First-principles data

formula  symmetry  case  functional  remark  result  measured
Zn3TeO6  R3, rhombohedral  -  DFT (PBEsol)  -  m_e* 0.22 m0  -
pyrite FeS2  Pa-3  -  DFT (PBEsol)  -  average volume per atom 13 Å³/atom  volume 13.25 Å³/atom (295 K, diffraction)
Cr2TiZrN4  P2/m, monoclinic  -  DFT (PBEsol)  -  ΔE_f -1.2 eV per atom  -
Ga12HgMn4Dy7  P4/m, tetragonal  -  DFT (PBE)  -  cell parameter a 10.65 Å; c 4.258 Å  -
Sb2O2ClBr  -  2D form  HSE06@PBE  -  calculated energy band gap 2.8 eV  -
TiZrTe4  Cmc21, orthorhombic  -  PBE+D3(BJ)  -  crystal density 6.877 g/cc; avg. NN distance r_NN 2.745 Å; cell parameter a 3.686 Å; cell parameter along the b axis 14.72 Å; c 11.56 Å; average Ti-site bond length (4 nearest neighbors) 2.712 Å  -
HgPtGd  Pnma, orthorhombic  -  PBE+U  -  maximum spin magnetic moment on a single atom 6.930 μ_B  -
NbMoSe2Te2  -  sheet, +1.5% biaxial strain in its plane  MACE-MPA-0 (machine-learned potential)  -  strain energy E_s 3.741 meV/atom; mean in-plane stress (σ_xx + σ_yy)/2 (negative in compression) 1.065 N/m  -
YGaN2  P-4m2, tetragonal  -  PBE+D3(BJ)  -  m_e* 0.22 m0  -
SnSiGe2  R3m  +3% biaxial strain in the (0001) plane  DFT (PBE)  -  strain along the (0001) plane normal -1.105 %  -
AgWK2Br6  Fm-3m, cubic  at 4 GPa  LAK  -  DOS within ~0.2 eV of E_F 1.102 states/eV per atom  -
RbTlSnF6  P3m1  -  DFT (PBE)  -  ΔE_f -2.5 eV per atom  -
Ti3NbSi2Ge2  Pmmm, orthorhombic  -  DFT (PBEsol)  -  longest Ti bond length in the first coordination shell 2.954 Å  -
AlGa2N3  P3m1, trigonal  -  DFT (r2SCAN)  -  average volume per atom 11 Å³/atom  -
VTiNb2O8  Cm, monoclinic  -  DFT (PBE)  doubtful: it includes the strain energy of another functional's geometry  ΔE_f -2.7 eV per atom  -
IrRu  P-6m2, hexagonal  -3% biaxial strain in the (0001) plane, other dimensions held  DFT (PBEsol)  -  DOS within ~0.2 eV of E_F 0.825 states/eV per atom; average band velocity magnitude at E_F 6.055 10⁵ m/s; strain energy E_s 77.00 meV/atom; half-trace of the in-plane stress tensor (compression negative) -32.44 GPa  -
B20 CoSi  P213  -  DFT (r2SCAN)  -  cell parameter a 4.383 Å; crystal density 6.864 g/cc; avg. NN distance r_NN 2.293 Å; d_min(Si–first shell) 2.293 Å; longest Si bond length in the first coordination shell 2.712 Å  a = 4.445 Å (B20 cubic, 300 K, powder XRD), density 6.57 g/cm³
TlI  -  sheet, +1% biaxial strain in its plane  SevenNet-0 (machine-learned potential)  -  strain energy E_s 0.823 meV/atom; mean in-plane stress (σ_xx + σ_yy)/2 (negative in compression) 0.202 N/m  -
TiHfO4  Pc, monoclinic  +0.5% uniaxial strain along [100]  MACE-MPA-0+D3(BJ) (machine-learned potential)  -  strain energy E_s 0.235 meV/atom; longitudinal stress in uniaxial tension (+) or compression (−) 1.379 GPa  -
Ni2OSBr2  Pmm2, orthorhombic  at 1.5 GPa  DFT (LDA)  -  average volume per atom 17 Å³/atom  -
MgZnO2  Pmn21  -  MACE-MPA-0 (machine-learned potential)  -  compression modulus 108 GPa  -
AlYSe3  R32, rhombohedral  -1% biaxial strain in the (0001) plane  PBE0@PBE  -  calculated energy band gap 2.6 eV  -
Mg3PAs  Pmm2, orthorhombic  +3% biaxial strain in the (010) plane  GW (G0W0 from PBE)  -  calculated energy band gap 1.9 eV  -
PtTiSe2Te2  -  2D form, +4% uniaxial strain along a shortest lattice vector, other dimensions held  DFT (r2SCAN)  doubtful  ionisation energy 4.7 eV  -